{"formula": "MoWSb3", "sg": "Cm", "case": "at 2 GPa", "xc": "PET-OMat-S (machine-learned potential)", "volume [Å³ per atom]": 21.2}
{"formula": "BaAs2Nb2O9", "sg": "I4/mmm", "xc": "rev-vdW-DF2", "volume [Å³ per atom]": 12.7}
{"formula": "rhombohedral barium bismuthate", "sg": "R-3, no. 148", "xc": "DFT-r2SCAN", "volume [Å³ per atom]": 16.6, "experimental value": "volume = 16.58 Å³/atom (diffraction)"}
{"formula": "TiNi2Pt", "sg": "P4/mmm, no. 123", "case": "+3% biaxial strain in the (001) plane", "xc": "DFT-r2SCAN", "volume [Å³ per atom]": 13.1}
{"formula": "chalcopyrite ZnSnAs2", "sg": "I-42d", "xc": "DFT-HSE06", "volume [Å³ per atom]": 25.5, "experimental value": "volume = 25.04 Å³/atom (diffraction)"}
{"formula": "Ti3NbC2N2", "sg": "R3m, no. 160", "xc": "GFN1-xTB (tight binding)", "volume [Å³ per atom]": 9.0}
{"formula": "Mn2CoZnC", "sg": "P4/mmm, no. 123", "xc": "DFT-PBEsol", "volume [Å³ per atom]": 10.7}
{"formula": "Ga2Al4P5As", "sg": "P3m1", "xc": "r²SCAN+D3(BJ)", "volume [Å³ per atom]": 20.7}
{"formula": "Sc2Co9Ga", "sg": "P4/mmm, no. 123", "xc": "DFT-r2SCAN", "volume [Å³ per atom]": 12.4}
{"formula": "Ga2Sc3N5", "sg": "C2/m, no. 12", "case": "+1% biaxial strain in the (010) plane", "xc": "PET-OMat-S (machine-learned potential)", "volume [Å³ per atom]": 11.1}
{"formula": "C14H8Hg2I4S6", "sg": "P-1", "case": "+2.25% biaxial strain in the (001) plane", "xc": "r²SCAN+D3(BJ)", "volume [Å³ per atom]": 18.5, "experimental value": "unstrained C14H8Hg2I4S6 (P-1): volume = 17.91 Å³/atom (100 K, diffraction)"}
{"formula": "Tl2AgSb", "sg": "Amm2, no. 38", "xc": "DFT-r2SCAN", "volume [Å³ per atom]": 29.2}